Calculated properties

Compound; Space group; Theory; Result; lab value
C11H12OS2; P-1; r2SCAN+rVV10; bulk modulus K 11 GPa; -
MgRhAu2; I4/mmm; r²SCAN; "ħω_p 4.72 eV; rms electron group velocity at EF 4.32 ×10⁵ m/s; ρ·λ 11.5 ×10⁻¹⁶ Ω m²; smallest principal plasma frequency 4.70 eV; maximum Drude plasma frequency 4.75 eV; ρλ product along the best axis 10.4 ×10⁻¹⁶ Ω m²"; -
La5Sn11; Immm; r²SCAN; mean atomic volume 29.6 A^3/atom; -
ZrRhIrGa; I-4m2; r²SCAN; resistivity–mean free path product along the worst axis 86.3 ×10⁻¹⁶ Ω m²; -
LaRu2As2; I4/mmm; r²SCAN; "ε2 at 3 eV excluding the intraband (Drude) term 9.2; ε2 at 5 eV excluding the intraband (Drude) term 9.8"; -
Rb2FeF5; P4/mmm; r2SCAN+U; calculated E_gap 3.54 eV; -
TaVMn2; P4/mmm; r²SCAN; ΔEf -0.09 eV per atom; -
C5H9N2O8Yb; C222_1; r2SCAN+rVV10; "electric field gradient Vzz at N -5.02 ×10²¹ V/m²; N quadrupolar asymmetry parameter ηQ 0.48; N quadrupolar coupling constant CQ (absolute value) 2.48 MHz; highest NQR transition frequency for N 2.16 MHz"; -
Sc2O2S (scandium oxysulphide); P6_3/mmc; r²SCAN; "electric field gradient Vzz at Sc 0.68 ×10²¹ V/m²; Sc quadrupolar asymmetry parameter ηQ 0.00; Sc quadrupolar coupling constant CQ (absolute value) 3.59 MHz; highest NQR transition frequency for Sc 0.770 MHz; electric field gradient Vzz at O -1.79 ×10²¹ V/m²; O quadrupolar asymmetry parameter ηQ 0.00"; -
SnGe2Se3; P2_1/m; r²SCAN; non-SOC r2SCAN band gap 0.27 eV; -
NaAgPbCl4; Imma; r2SCAN+rVV10; "4d orbital population per Ag atom (occupied states) 9.9; occupied Ag 4d band centre relative to the VBM -1.55 eV; 6s orbital population per Pb atom (occupied states) 2.0; occupied Pb 6s band centre relative to the VBM -6.23 eV; 6p orbital population per Pb atom (occupied states) 1.3; 3p orbital population per Cl atom (occupied states) 5.6"; -
Sr2Cu4As3P; P-4m2; r²SCAN; "average Bader volume per Sr atom 17.6 Å3; average Bader volume per Cu atom 14.1 Å3; average Bader volume per As atom 23.2 Å3; average Bader volume per P atom 20.5 Å3"; -
MnCr2HfS6; R3; r²SCAN; "μ_Mn -4.18 μ_B; μ_Hf -0.04 μ_B"; -
FrCeSe2; R-3m; r2SCAN+rVV10; "5d orbital population per Ce atom (occupied states) 1.7; 4f orbital population per Ce atom (occupied states) 1.2; occupied Ce 4f band centre relative to the VBM -0.23 eV; 4p orbital population per Se atom (occupied states) 4.8; occupied Se 4p band centre relative to the VBM -2.55 eV"; -
Y6AsP2Te3; C2/m; r2SCAN+rVV10; "minimum Y–P interatomic distance 2.80 Å; minimum Y–As interatomic distance 2.85 Å; minimum Y–Te interatomic distance 3.10 Å"; -
Fe2RhPt4Cu; P4mm; r²SCAN; "N_3d(EF) of Fe in states/(eV·Fe atom) 0.70; N_4d(EF) of Rh in states/(eV·Rh atom) 0.85; N_5d(EF) of Pt in states/(eV·Pt atom) 0.34; N_3d(EF) of Cu in states/(eV·Cu atom) 0.19"; -
Mg2HgZnSe4; I-42m; r2SCAN+rVV10; bulk modulus K 55 GPa; -
C14H12CdN8S2; C2/c; r2SCAN+rVV10; mean atomic volume 11.1 A^3/atom; -
Cr2MoO8; Cmm2; r2SCAN+SOC; "Cr orbital moment for magnetization along the a axis -0.011 μ_B; m_orb(Cr) for M ∥ b -0.010 μ_B"; -
(NH4)2S2O5; Pnma; r2SCAN+rVV10; mean atomic volume 9.1 A^3/atom; volume 9.61 Å³/atom (diffraction)
In6IBr5; C2/m; r2SCAN+rVV10; energy offset between the first and second valence bands 0.74 eV; -
C10H16O3; P2_1; HSE; calculated E_gap 5.79 eV; -
C19H15N3O; P-1; r2SCAN+rVV10 shifted to the HSE06 gap; "zero-frequency electronic refractive index 1.79; ε∞ 3.19; 589 nm refractive index 1.83; long-wavelength refractive-index anisotropy 0.245; birefringence at 589 nm 0.280; Abbe number 24"; -
Ir5CuZn6; Cmmm; r²SCAN; resistivity–mean free path product along the worst axis 15.7 ×10⁻¹⁶ Ω m²; -
Cu2OSe; Cmcm; r²SCAN; "elastic modulus c44 14.7 GPa; elastic modulus c55 8.1 GPa; elastic modulus c66 9.3 GPa"; -
TlCrO3; Pnma; r2SCAN+U; "average Bader volume per Tl atom 14.7 Å3; average Bader volume per Cr atom 7.5 Å3; average Bader volume per O atom 11.1 Å3"; -
CaAl4; I4/mmm; r²SCAN; "minimum Al–Al interatomic distance 2.55 Å; minimum Ca–Al interatomic distance 3.32 Å"; -
demicheleite-(I) (bismuth thioiodide); Pnma; r2SCAN+rVV10; "6s orbital population per Bi atom (occupied states) 1.9; occupied Bi 6s band centre relative to the VBM -9.88 eV; 6p orbital population per Bi atom (occupied states) 2.2; 3p orbital population per S atom (occupied states) 4.6; occupied S 3p band centre relative to the VBM -2.07 eV; 5p orbital population per I atom (occupied states) 5.3"; -
K2AsP2; Fmmm; r2SCAN+rVV10 shifted to the HSE06 gap; "calculated onset energy in excess of the band gap Eg 0.21 eV; photon energy at which the direct absorption coefficient reaches 10 μm⁻¹ 1.81 eV; direct optical absorption coefficient α at λ = 589 nm 27 per μm; ideal solar cell efficiency η (thickness L = 0.5 μm, direct absorption) 26.9 %"; -
CaSnS2; P2_1/m; r2SCAN+rVV10; ΔEf -1.45 eV per atom; -
Pb2CdS3; Imm2; r2SCAN+rVV10; "hole effective mass along the a axis 0.31 m_0; hole effective mass along the c axis 0.40 m_0; hole eff. mass (b direction) 0.91 m_0"; -
Ba3PbTe4; Pmmm; r2SCAN+rVV10 shifted to the HSE06 gap; "calculated onset energy in excess of the band gap Eg 0.03 eV; photon energy at which the direct absorption coefficient reaches 10 μm⁻¹ 2.26 eV; direct optical absorption coefficient α at λ = 589 nm 0.00 per μm; ideal solar cell efficiency η (thickness L = 0.5 μm, direct absorption) 18.2 %"; -